DFT results

According to PET-OMat-S (machine-learned potential), Ti4AlSiC2 (P-6m2) has a formation energy per atom of -0.78 eV per atom.
According to rVV10, C2N2S3 (Pnma) (at 8 GPa) has an electron band mass of 0.72 m_e.
According to PBEsol, Hg3 Pb1 Se2 Sn4 Te6 (Pm) has a formation energy per atom of -0.24 eV per atom.
At the BLYP level, YPdAl<sub>5</sub> intermetallic (P4/mmm) shows a volume of 19.6 Å3/atom.
According to HSE06, Al1 Ga1 S1 Se1 Te1 (P1) (P1 ordered phase, 43% dissimilar pairs) has a relative energy vs. the P1 ordering with 71% heteroatomic pairs of 4.757 meV atom⁻¹.
According to r2SCAN, S2 Se1 Sn5 Te2 (R-3m) (at a pressure of 4 GPa) has a relative change in volume ΔV/V<sub>0</sub> of -6.600 %.
According to MACE-MPA-0 (machine-learned potential), scandium germanide (Sc<sub>3</sub>Ge<sub>4</sub>) (Cmcm) has a bulk elastic modulus of 81 GPa.
At the HSE03 level, elemental sulfur (S) (P2<sub>1</sub>/c) (-1.2% isotropic strain within the (100) plane) shows a theoretical E<sub>g</sub> of 3.04 eV. Measurements on unstrained S (Fddd) find a band gap of 2.6 eV (300 K).
At the PBEsol level, Ti<sub>4</sub>W<sub>5</sub> intermetallic (I4/mmm) shows a density of states within about 0.2 eV of the Fermi energy of 1.261 states/eV per atom.
According to PET-MAD-S 1.6 (machine-learned potential), Mo<sub>4</sub>W<sub>5</sub> intermetallic (C2/m) (-3% isotropic strain within the (001) plane) has a volume of 15.3 Å3/atom.
At the PET-OMat-S (machine-learned potential) level, lanthanum iron aluminum oxide (La<sub>3</sub>FeAl<sub>2</sub>O<sub>9</sub>) (Cmmm) shows a VRH shear modulus G of 114.0 GPa, an E<sub>VRH</sub> of 277.3 GPa, a ν<sub>VRH</sub> of 0.216, a longitudinal acoustic velocity (polycrystalline average) of 6.893 km/s, a transverse sound velocity v<sub>t</sub> of the polycrystalline aggregate of 4.146 km/s and a θ<sub>D</sub>^el of 610.2 K.
According to r2SCAN, Hg2 S1 Te2 Zn1 (I-4m2) has a VRH shear modulus G of 17.02 GPa, an E<sub>VRH</sub> of 45.68 GPa, a C<sub>11</sub> of 77.98 GPa, a C<sub>12</sub> of 26.09 GPa, a C<sub>13</sub> of 41.21 GPa and a C<sub>33</sub> of 61.63 GPa.
According to RPA@r2SCAN, TiPt<sub>2</sub>Al intermetallic (Fm-3m) has a formation energy per atom of -0.93 eV per atom.
According to HSEsol, chalcopyrite silver aluminum ditelluride has a theoretical minimum direct energy gap of 1.975 eV. Measurements on it find a band gap of 2.27 eV (300 K, room-temperature measurement quoted from Tell et al.).
According to PBEsol, Au5Zn4Ge (P4/mmm) (at 16 GPa) has a relative change in volume ΔV/V<sub>0</sub> of -8.931 %.
According to r2SCAN, Fe<sub>3</sub>CoPt<sub>2</sub> intermetallic (P2/m) has a density of states within about 0.2 eV of the Fermi energy of 0.435 states/eV per atom, a spin polarisation near the Fermi level of -43.66 % and a largest on-site spin moment of 3.111 μ_B.
At the r2SCAN level, scandium tantalum cobalt silicide (ScTaCoSi<sub>2</sub>) (C2/m) (at a pressure of 2 GPa) shows a density of states within about 0.2 eV of the Fermi energy of 0.599 states/eV per atom.
According to PBEsol, Ba<sub>5</sub>Mg<sub>6</sub> intermetallic (P-6m2) has a density of states within about 0.4 eV of the Fermi energy of 1.020 states/eV per atom, a VRH shear modulus G of 8.56 GPa, an E<sub>VRH</sub> of 22.14 GPa, a C<sub>11</sub> of 32.01 GPa, a C<sub>12</sub> of 10.48 GPa and a C<sub>13</sub> of 9.43 GPa.
At the r2SCAN level, Ge1 S3 Sr2 (C2/c) shows a cell length a of 13.13 Å, a unit cell dimension b of 5.975 Å, a length of lattice vector c of 8.338 Å, a density ρ of 3.684 g/cm³, an average nearest-neighbor distance of 2.746 Å and a conventional-cell β of 108.5 degrees.
At the r2SCAN level, lithium copper iodide (Li<sub>3</sub>CuI<sub>4</sub>) (Amm2) shows an electron band mass of 0.29 m_e.
At the PET-OMAD-S (machine-learned potential) level, La2Li3AlSn4 (P-4m2) shows a C<sub>44</sub> of 29.88 GPa, a ν<sub>VRH</sub> of 0.261, a longitudinal acoustic velocity (polycrystalline average) of 3.877 km/s, a transverse sound velocity v<sub>t</sub> of the polycrystalline aggregate of 2.204 km/s and a θ<sub>D</sub>^el of 258.2 K.
At the PET-OMat-S (machine-learned potential) level, CrAg3 (Pm-3m) shows a min. optical phonon freq. at Γ (imag. as negative) of 102.0 cm⁻¹.
At the LDA level, Ge4P5N3 (R3) shows a density of states within about 0.4 eV of the Fermi energy of 0.222 states/eV per atom.
According to PET-OMat-S (machine-learned potential), germanium disulphide (GeS<sub>2</sub>) (I-42d) has a volume of 25.6 Å3/atom. Measurements on it find a volume of 22.88 Å³/atom (diffraction).
According to CHGNet 0.3.0 (machine-learned potential), Li1 O6 Rh1 Si2 (R3) has a volume of 8.6 Å3/atom.
At the MGGAC level, stannic fluoride (SnF<sub>4</sub>) (C2/c) shows a theoretical E<sub>g</sub> of 4.59 eV.
At the r2SCAN level, CoRu3Cu4 (P4mm) (remark: doubtful: two programs disagree under PBEsol) shows an imaginary refractive index (589 nm) of 5.108 and an imaginary refractive index (193 nm) of 2.021.
At the r2SCAN level, K3 Na3 Ni1 O6 Zn2 (P31m) shows a spin polarisation near the Fermi level of -13.68 % and a largest on-site spin moment of 1.788 μ_B.
At the MS-B86bl level, tantalum antimonide (Ta<sub>5</sub>Sb) (P-62m) shows a volume of 18.4 Å3/atom.
At the r2SCAN level, In2 O2 Sc1 Si1 (C2/c) (at a pressure of 1 GPa) shows a cell length a of 6.183 Å, a unit cell dimension b of 12.67 Å, a length of lattice vector c of 5.938 Å, a density ρ of 5.275 g/cm³, an average nearest-neighbor distance of 2.256 Å and a ⟨d⟩ from the O site to its 6 NNs of 2.500 Å.
At the HSE06 level, rubidium chromium sulfide (RbCrS<sub>2</sub>) (C2/c) (cell parameters taken from RbCrSe<sub>2</sub>) (remark: doubtful: it relaxed to a cell whose proportions differ from the given one's by over 8%) shows a theoretical E<sub>g</sub> of 2.22 eV.
According to r2SCAN, zirconium tantalum cobalt silicide (ZrTaCoSi<sub>2</sub>) (I-4m2) has a density ρ of 8.106 g/cm³, an average nearest-neighbor distance of 2.499 Å, a cell length a of 3.802 Å, a length of lattice vector c of 10.97 Å and a ⟨d⟩ from the Ta site to its 8 NNs of 2.584 Å.